Simulation summary

Crystal; Space group; Theory; Remark; Volume per atom [Å3/atom]; lab value
CuAlSeTe; #9; MACE-MPA-0+D3(BJ) (machine-learned potential); -; 24; -
MgZnSeTe; #160; PET-MAD-S 1.6 (machine-learned potential); -; 28; -
InAl8; #139; PET-OMat-S (machine-learned potential); -; 18; -
W2S3Te; #10; rev-vdW-DF2; -; 20; -
Y3In3SeS5; #8; r²SCAN; doubtful: this method may have relaxed the cell to another structure than the given one; 28; -
In5NP4; R3m; PET-MAD-S 1.6+D3(BJ) (machine-learned potential); -; 23; -
Y6Ni3PtAg6; #174; SevenNet-0 (machine-learned potential); -; 21; -
CuMnGaSeS2; #1; GGA-PBEsol; not the ground state; 20; -
Nb2Mo2Co3; P3m1; HSE; -; 14; -
indium tungstate; #60; PET-MAD-S 1.6 (machine-learned potential); -; 19; volume = 18.38 Å³/atom (diffraction)
PdPtGe; P4/nmm; SOGGA; -; 15; -
LaPtGe3; #10; GGA-PBEsol; -; 21; -
Ba3CaMg; #63; PET-MAD-S 1.6 (machine-learned potential); -; 50; -
SrMgCu2Ga2; #164; GGA-PBEsol; -; 19; -
SrNbIr; #129; PET-OMat-S (machine-learned potential); -; 26; -
yttrium(III) selenide; #167; HSE; -; 29; -